Simulation summary

In experiments on P2 Zn1 (P41212), the volume is 19.99 Å³/atom (diffraction). PET-OMat-S (machine-learned potential) predicts that P2 Zn1 (space group P4_12_12) has a volume of 20.2 Å³ per atom.

GGA-PBEsol predicts that ordered Hf0.5Zr0.5SiO4 (space group I-4m2) has a volume of 10.8 Å³ per atom.

Measurements on GaP (F-43m) find a volume of 20.24 Å³/atom (diffraction). GFN1-xTB (tight binding) gives zinc-blende GaP a volume of 22.5 Å³ per atom.

In experiments on Ni2P (P-62m), the volume is 11.17 Å³/atom (diffraction). GGA-PBEsol gives transjordanite (Ni2P) a volume of 10.8 Å³ per atom.

MACE-MPA-0+D3(BJ) (machine-learned potential) gives Ba2Sn2HfZr3O12 (space group Cm) a volume of 15.0 Å³ per atom.

MACE-MPA-0 (machine-learned potential) predicts that Ge1 N4 Si2 (space group P2_1/m) has a volume of 11.2 Å³ per atom.

DFT-LDA gives La3 O6 Y1 (space group Pm) a volume of 14.9 Å³ per atom.

MACE-MPA-0 (machine-learned potential) gives Hf8 Lu1 Y3 Zr4 (space group P-6m2) a volume of 24.5 Å³ per atom.

SevenNet-l3i5 (machine-learned potential) gives HfZrO4 (space group P21) a volume of 12.0 Å³ per atom.

MACE-MPA-0 (machine-learned potential) predicts that Pd3 Pt1 S4 (space group Fmmm) has a volume of 19.3 Å³ per atom.

PET-MAD-S 1.6 (machine-learned potential) predicts that Ca2Mg4As3N (space group Cm) has a volume of 21.0 Å³ per atom.

GGA-PBEsol predicts that Mg8S6SeTe (space group Cm) has a volume of 24.1 Å³ per atom.